Computed values

crystal  symmetry  case  theory  average volume per atom [Å³/atom]  experimental value
hexagonal Ni3Sn  -  -  DFT-LDA  12.1  volume 12.89 Å³/atom (diffraction)
CrB2  R-3m  -  r2SCAN-L  7.8  CrB2 (P6/mmm): volume 7.82 Å³/atom (diffraction)
orthorhombic Pd2Al  #36  -  r²SCAN  15.0  -
rhombohedral sodium azide  -  -  TPSS  15.4  -
tetragonal Al2PBi  #122  +3% uniaxial strain along [001]  PET-OMat-S (machine-learned potential)  26.4  -
trigonal AlBP2  #156  -  PBEsol+D3(BJ)  15.4  -
BaCa4Cd  P4/mmm  -  AM05  37.3  -
trigonal Hf2SSe2Te  #156  -  rev-vdW-DF2  25.7  -